First-principles data

rSCAN run on beta-Si3N4 (P63/m, #176) (remark: doubtful: it includes the strain energy of another functional's geometry) finished: formation enthalpy = -1.2 eV per atom; vs measured: formation enthalpy = -828 kJ/mol (powder, 298.15 K, fluorine combustion calorimetry)